Sc3Cu2Zn3 (P-62m) / r²SCAN / bulk elastic modulus 88 GPa
AgIrS$_2$ (R$\bar{3}$m, No. 166) / r²SCAN / bulk elastic modulus 109 GPa
(NH$_4$)$_2$Cu$_2$P$_6$O$_{18}$·8H$_2$O (P$\bar{1}$, No. 2) / r²SCAN+rVV10 / bulk elastic modulus 37 GPa
Al$_3$Co$_8$Fe$_4$Si (R$\bar{3}$m, No. 166) / r²SCAN / bulk elastic modulus 212 GPa
BaPtSn (P2$_1$3, No. 198) / r²SCAN / bulk elastic modulus 57 GPa
Ni$_2$PdTi$_3$ (P4/mmm, No. 123) / r²SCAN / bulk elastic modulus 157 GPa
alpha-As$_2$Te$_3$ (C2/m, No. 12) / r²SCAN+rVV10 / bulk elastic modulus 26 GPa [experiment: bulk modulus = 24 GPa (powder, high-pressure X-ray diffraction)]
LaP$_2$Pd$_2$ (I4/mmm, No. 139) / r²SCAN / bulk elastic modulus 132 GPa